Calculated properties

When L12 Cu3Au [Pm-3m, no. 221] is calculated with revPBE, the volume is 13.9 Å³/atom. Experimentally, Cu3Au (Pm-3m) has a volume of 13.08 Å³/atom (diffraction).

When orthorhombic AuSn8Sb [C222, no. 21] (+2.25% biaxial strain parallel to (001), zero out-of-plane strain) is calculated with DFT-r2SCAN, the density of states within about 0.2 eV of the Fermi level is 0.457 states/eV per atom, the energy relative to the unstrained cell is 9.298 meV/atom and the mean in-plane stress, positive in tension is 2.293 GPa.

We ran DFT-PBE on Ga5SbAs4 [R3m] and found that its density is 5.111 g/cm³, its mean distance to the nearest neighbour is 2.505 Å, its lattice constant a is 4.136 Å, its lattice constant c is 50.67 Å and its mean distance from the Sb site to its 4 nearest neighbours is 2.621 Å.

We ran DFT-PBEsol on cubic Rb2SeBr6 [Fm-3m, no. 225] and found that its theoretical band gap is 1.57 eV.

We ran RPBE on tetragonal CaCdSn2 [P4/mmm, no. 123] (+2.4% biaxial strain parallel to (001), zero out-of-plane strain) and found that its density of states within about 0.2 eV of the Fermi level is 0.416 states/eV per atom.

We ran DFT-PBEsol on orthorhombic Al3N2As [Imm2, no. 44] and found that its density of states within about 0.2 eV of the Fermi level is 0.141 states/eV per atom.

We ran DFT-r2SCAN on K6NbPSe8 [R3] (on the lattice of K6NbSbSe8) and found that its mean distance to the nearest neighbour is 2.687 Å and its mean distance from the P site to its 4 nearest neighbours is 2.229 Å.

When trigonal K3Cl2Br [P-3m1, no. 164] ((0001) biaxial strain, ε = -1%) is calculated with PBE0, the theoretical band gap is 6.58 eV.

When tetragonal ordered Cd0.5Hg0.5Se [P-4m2, no. 115] is calculated with DFT-PBEsol (remark: doubtful), the shear modulus (Hill average) is 13.47 GPa, the Young's modulus (Hill average) is 37.18 GPa, the Poisson's ratio (Hill average) is 0.380, the longitudinal speed of sound in a polycrystal is 3.196 km/s, the transverse speed of sound in a polycrystal is 1.405 km/s and the elastic Debye temperature is 154.3 K.

When IrCoAl4 [P4/mmm] is calculated with DFT-r2SCAN, the volume is 15.8 Å³/atom.

We ran DFT-r2SCAN on CuFePt2F12 [P-1] (remark: doubtful: it includes the strain energy of another functional's geometry) and found that its formation energy is -1.79 eV/atom.

We ran PET-OMat-S (machine-learned potential) on hcp Zn (uniaxial strain ∥ [0001]: +1%) (remark: doubtful: it relaxed to a cell whose proportions differ from the given one's by over 8%; without LO-TO splitting) and found that its highest zone-center phonon frequency is 163 cm-1. In the lab, unstrained Zn (hcp, P63/mmc) shows a highest zone-centre phonon of 4.57 THz (80 K, Γ3+ mode).

When orthorhombic Hg3Sb [Pmmm, no. 47] (under an applied pressure of 2 GPa) is calculated with DFT-PBEsol, the volume is 23.5 Å³/atom.

We ran DFT-PBEsol on tetragonal Sr2TiSnO6 [P4/mmm, no. 123] (under an applied pressure of 8 GPa) and found that its change in volume is -4.183 %.

We ran DFT-PBEsol on B2 YZn and found that its bulk modulus is 67 GPa. Experimentally, YZn (Pm-3m) has a bulk modulus of 64.2 GPa (single crystal, from single-crystal elastic constants).

When cubic Sc6Ni7Zn8Al8 [Fm-3m, no. 225] is calculated with DFT-PBE, the formation energy is -0.50 eV/atom.

When a sheet of CdSn3O4 is calculated with DFT-r2SCAN, the hole mass (harmonic mean over directions) is 3.983 m_e.

We ran DFT-PBEsol on monoclinic GeSi2N4 [Cc, no. 9] (uniaxial strain ∥ [001]: -3%) and found that its mean electron effective mass is 0.52 m_e.

We ran DFT-PBEsol on TaMg [Pm-3m] and found that its volume is 18.1 Å³/atom.

We ran PET-OMAD-S (machine-learned potential) on hexagonal TaWCB [P-6m2, no. 187] and found that its shear modulus (Hill average) is 81.04 GPa, its Young's modulus (Hill average) is 218.7 GPa and its Poisson's ratio (Hill average) is 0.349.

We ran TPSS on tetragonal Ca3Cu2O4Cl2 [I4/mmm, no. 139] ((001) biaxial strain, ε = -1%) (remark: doubtful) and found that its density of states within about 0.4 eV of the Fermi level is 0.140 states/eV per atom.

We ran DFT-PBEsol on Cr3V2N5 [R-3m] (at 15 GPa) and found that its spin polarisation near the Fermi level is 3.95 % and its largest spin moment on one atom is 2.115 μB.

We ran DFT (LDA) on tetragonal Ti5AlI2 [I4/mmm, no. 139] (uniaxial strain ∥ [001]: -3%) and found that its energy relative to the unstrained cell is 3.208 meV/atom and its uniaxial stress, positive in tension is -1.707 GPa.

When hexagonal Cs3NbAl2C3 [P-62m, no. 189] is calculated with DFT-PBE, the formation energy is 0.50 eV/atom.